DFT results

VMo2C2 [C2/m, No. 12] by DFT-r2SCAN → modulus of rigidity (G) 156 GPa, Young's modulus 396 GPa
ilmenite-type zinc metasilicate by DFT-r2SCAN → calculated bandgap 4.7 eV
calcite-type AlBO3 [R-3c] by Slack's formula on r2SCAN's elastic constants → κL (Slack, 300 K) 50.5 W/(m·K)
TlIn2F7 [Cmmm, No. 65] by DFT-HSE06 → calculated minimum direct energy gap 5.49 eV, D_calc 6.05 g/cm³, ΔE vs. competing phases 9 meV/atom
Mn6Pt9Ga4 [P-4m2, No. 115] by DFT-r2SCAN → atomic volume 15 Å³ per atom
MgFeO3 [R3, No. 146] by r2SCAN+U → atomic volume 10 Å³ per atom
manganese selenite [C2/m, No. 12] by r2SCAN+U → maximum on-site magnetic moment 4.21 Bohr magnetons, saturation magnetization 0.00 T, ferromagnetic stabilization energy relative to the lowest competing magnetic order -62.2 meV per magnetic atom [expt.: MnSeO3 (Pnma): ordered moment 4.64 μB (for Mn, 2.6 K, neutron powder diffraction)]
strontium nickel tungstate [P2, No. 3], double counting: following, kelvin: 600 by PBEsol+DMFT at 600 K → proportion of states on the magnetic ions at that gap's poorer edge 6 %